Sc6AlN7 (space group Immm, No. 71), +1.6% biaxial strain in the (001) plane, other dimensions held | PBEsol (remark: doubtful: two programs disagree under PBEsol) | E_strain 9.034 meV per atom
TiLiB (space group Cmcm) | r2SCAN | average DOS within approximately ±0.2 eV of the Fermi level 0.568 states/eV per atom
LaY3Ni4 (space group Cm, No. 8) | LAK | average DOS within approximately ±0.4 eV of the Fermi level 0.736 states/eV per atom
Hg2SnGeP4 (space group I-4, No. 82) | SG4 | volume per atom 23.4 Å^3/atom
Ba2Ca2InGa3Al4 (space group I4mm, No. 107) | r2SCAN (remark: without LO-TO splitting) | highest-frequency Γ mode without LO–TO splitting 272 cm-1
Pb (space group Fm-3m) | PBEsol | volume per atom 30.1 Å^3/atom; vs observed: volume 30.33 Å³/atom (diffraction)
Ba3Zn2O5 (space group Immm, No. 71) | HSE06 | calculated direct band gap 1.543 eV
Na2ScSbS4 (space group P2/m) | r2SCAN | wavenumber of the lowest-lying optical phonon at the Brillouin zone centre (negative if imaginary) 60.41 cm-1 | average ε∞ 7.122 | polarization-averaged long-wavelength refractive index 2.669